Simulation summary

perovskite phase of KTaO3, stress-free, space group Pm-3m, pseudocubic axes a ≤ b ≤ c | r2SCAN+rVV10 | lattice constant a 3.982 Å | lattice constant b 3.982 Å | lattice constant c 3.982 Å | volume per formula unit 63.14 Å³
CaSn (space group Cmcm), axes c < a < b | DFT (r2SCAN) | lattice constant a 4.817 Å | lattice constant b 11.521 Å | lattice constant c 4.371 Å; vs measured: a = 4.81, b = 11.54, c = 4.35 Å (base-centered orthorhombic Cmcm, single crystal, single-crystal X-ray diffraction, on the paper's own axes)
Ca and Ge co-doped wurtzite AlN (16.7% and 16.7% of cation sites, respectively), zero pressure, one Al32Ca8Ge8N48 SQS | r2SCAN+rVV10 (remark: not checked against measurements) | lattice constant a 3.214 Å | lattice constant c 5.138 Å
layered hexagonal (held flat) AlN with Zn on 12.5% of the cation sites and Hf on 12.5% of the cation sites, stress-free, one quasi-random Al36Zn6Hf6N48 cell | DFT (LDA) (remark: not checked against measurements) | lattice constant a 3.345 Å | lattice constant c 4.249 Å